Compound, Symmetry, Case, Theory, Remark, Result, expt.
Mg₅Pt₂₀Zn₁₃Sn₂, I4, close dopant pair, HSE12, doubtful: it includes the strain energy of another functional's geometry, pairwise interaction energy ΔE_int (positive = repulsive) 0.214 eV, -
Pd₅Ag, P4/mmm, -, r2SCAN, -, density of states within about 0.4 eV of the Fermi energy 1.373 states/eV per atom, -
CaTiF6, Fm-3m, "(001) surface, 16.5 Å film", HSE06, -, ionisation energy 11.01 eV, -
AlB₂P₂As, I4̄m2, -, PBEsol, -, directionally averaged hole effective mass (harmonic mean) 0.281 mₑ; Voigt–Reuss–Hill shear modulus 88.10 GPa; Young's modulus E in the Hill approximation 213.6 GPa; C11 253.8 GPa; C12 31.40 GPa, -
Ga₄NP₂As, Cm, "Te_P (site 2 of 2), site fraction 1/8", HSE06, -, calculated E_LUMO − E_HOMO 0.000 eV, -
ZnP2, Pna21, "(010) surface, 5.1 Å film", HISS, doubtful, WF 5.09 eV, -
SrCaSn, F4̄3m, "(110) surface plane, 10.9 Å thin film", TASK, -, ionisation energy 3.01 eV, -
NbWSi₂C₄, P3m1, "(112̄0) surface plane, 4.7 Å thin film", HSE06, -, density of states within about 0.2 eV of the Fermi energy 0.146 states/eV per atom, -
Ba₂CaWO₆ (barium calcium tungstate), Fm3̄m, "(110) surface plane, 8.9 Å thin film", HSE06, -, calculated lowest direct band-gap energy E_dir 3.748 eV, "bulk Ba2CaWO6 (I4/m): band gap = 3.6 eV (powder, diffuse reflectance)"
V₆RhGa, Pm3̄, -, r2SCAN+rVV10, -, density of states within about 0.4 eV of the Fermi energy 1.006 states/eV per atom, -
ordered ZrIn₀.₅Al₀.₅, P4/mmm, "(110) surface plane, 8.6 Å thin film", r2SCAN, -, E_surf 1.45 J/m2, -
RuSe₂ (ruthenium diselenide), C2/m, -, rev-vdW-DF2, -, density of states within about 0.4 eV of the Fermi energy 0.422 states/eV per atom, -
TlCdInBr₆, P312, "(112̄0) surface plane, 3.5 Å thin film", PBEsol, -, EA 3.61 eV, -
MgHf₃N, Cmcm, "(110) surface plane, 6.3 Å thin film", HSE06, -, density of states within about 0.2 eV of the Fermi energy 0.761 states/eV per atom, -
La₃Pt₂In₃, P6̄2m, "(101̄0) surface plane, 6.7 Å thin film", PBEsol, -, WF 2.91 eV, -
Y2ScInN4, C2/m, "neutral Y vacancy (site 2 of 2), 32-atom cell, from the pure elements", r2SCAN+D3(BJ), -, energy of formation 9.37 eV, -
InGa₃P₃As, R3m, "Si_As, site fraction 1/4", mBEEF, doubtful: it includes the strain energy of another functional's geometry, substitution energy E_sub 1.46 eV, -
beta-silver gallium oxide, -, "(010) surface plane, 3.5 Å thin film", r2SCAN, -, ionisation energy 6.44 eV, -
Sr₂CaI₆, C2/m, "two-dimensional (2D) nanosheet, number of layers: 2", LDA, -, calculated energy band gap 3.81 eV, -
Ti₆CN, P3̄1c, "neutral Nᵢ, 48 atoms per supercell", PBEsol, -, density of states within about 0.4 eV of the Fermi energy 0.917 states/eV per atom, -
Al7P5As2, R3m, "neutral As vacancy (site 1 of 2), 56-atom cell", MS0, -, largest local magnetic moment (spin contribution) 0.069 μ_B, -
V₇Ni₆, R3̄m, "Nb_V (6-fold site), site fraction 1/28", r2SCAN+rVV10, -, substitution energy E_sub 0.71 eV, -
LaY5Sb4As2, P1, -, MS-PBEl, doubtful: it includes the strain energy of another functional's geometry, formation energy -1.34 eV/atom, -
Cu₄ZnAl, C2/m, "(010) surface plane, 5.2 Å thin film", r2SCAN, -, WF 4.35 eV, -
Pb₅SSe₂Te₂, I4mm, "(010) surface plane, 9.3 Å thin film", HSE06, -, ionisation energy 4.75 eV, -
CuSn₂GaO₄, C2/m, "(100) surface plane, 11.3 Å thin film", r2SCAN+D3(BJ)-ATM, -, ionisation energy 4.68 eV, -
Ti2C, P-3m1, -, PBEsol, -, density of states within about 0.4 eV of the Fermi energy 0.847 states/eV per atom, -
Ba4CuAgO8, Cmmm, -, MACE-MPA-0 (machine-learned potential), -, polycrystalline shear wave velocity 2.493 km/s; Debye temperature derived from elastic moduli 327.9 K, -
hexagonal FeGe, P6/mmm, "Re substituting for Ge (site 2 of 2), 1 in 18", PBEsol, -, substitution energy E_sub 2.06 eV, -
L12 Ni3Ge, Pm-3m, "Nb substituting for Ge, 1 in 8", optPBE-vdW, -, density of states within about 0.4 eV of the Fermi energy 0.596 states/eV per atom, -
LaZn₂Al₂, I4/mmm, "neutral V_Al, 25 atoms per supercell", r2SCAN, -, density of states within about 0.4 eV of the Fermi energy 0.358 states/eV per atom, -
Cu₉ZnGa₂, P4/mmm, "neutral Zn_Cu (site 1 of 4), 48 atoms per supercell, pure elements as reference", r2SCAN+rVV10, -, energy of formation -0.02 eV, -